DFT results

PBEsol gives SnSiO<sub>4</sub> (space group C2/m, no. 12) (-1% (100) biaxial strain) a theoretical E<sub>g</sub>^dir of 2.697 eV. PBE0@PBE gives Al<sub>4</sub>GaYN<sub>6</sub> (space group Cm, no. 8) ((001) plane strained biaxially by +1%, remaining dimensions unchanged) a theoretical E<sub>g</sub>^dir of 4.613 eV. GW (G₀W₀@PBE) predicts that PdCs<sub>2</sub>C<sub>2</sub> (space group P-3m1, no. 164) has a theoretical E<sub>g</sub>^dir of 2.425 eV. PBE gives an atomically thin sheet of P<sub>2</sub>SeS<sub>2</sub> a theoretical E<sub>g</sub>^dir of 2.332 eV. HSE06@PBE predicts that ZrSi<sub>3</sub>O<sub>8</sub> (space group P-4m2, no. 115) (+3% (001) biaxial strain) has a theoretical E<sub>g</sub>^dir of 6.482 eV. HSE03 predicts that Sn<sub>2</sub>PbZn<sub>3</sub>P<sub>6</sub> (space group P-4m2, no. 115) has a theoretical E<sub>g</sub>^dir of 0.689 eV. r²SCAN gives Ta<sub>2</sub>O<sub>5</sub> (space group Cmmm, no. 65) a theoretical E<sub>g</sub>^dir of 3.281 eV. As measured, Ta2O5 (Amm2) has a band gap of 4.0 eV (powder, diffuse reflectance). revPBE gives AlBaSiH (space group P3m1, no. 156) (+0.5% (0001) biaxial strain) a theoretical E<sub>g</sub>^dir of 1.163 eV. PBE0@PBE gives As<sub>2</sub>SiWO<sub>8</sub> (space group Pm, no. 6) (keeping the Sb<sub>2</sub>SiWO<sub>8</sub> lattice) a theoretical E<sub>g</sub>^dir of 4.416 eV. LAK predicts that TiZrCa<sub>2</sub>O<sub>6</sub> (space group P4/mmm, no. 123) has a theoretical E<sub>g</sub>^dir of 2.596 eV. PBEsol gives Ti<sub>3</sub>ZrO<sub>8</sub> (space group C222, no. 21) (+2.4% (100) biaxial strain) a theoretical E<sub>g</sub>^dir of 2.293 eV. HSE03 predicts that zinc-blende MgS has a theoretical E<sub>g</sub>^dir of 4.305 eV. PBE+D3(BJ) gives a sheet of BiGaS3 a theoretical E<sub>g</sub>^dir of 1.921 eV. LDA gives rock-salt AgCl (space group Fm-3m) (+2% biaxial strain in the (001) plane) a theoretical E<sub>g</sub>^dir of 3.075 eV. Experiment gives unstrained AgCl (Fm-3m) a smallest direct gap of 5.15 eV (single crystal, direct transition at zone centre). SCAN predicts that TiGeC2 (space group P63mc) has a theoretical E<sub>g</sub>^dir of 1.617 eV. PBEsol gives cubic ZrSrO<sub>3</sub> (space group Pm-3m, no. 221) (external pressure of 7.5 GPa) a theoretical E<sub>g</sub>^dir of 3.541 eV.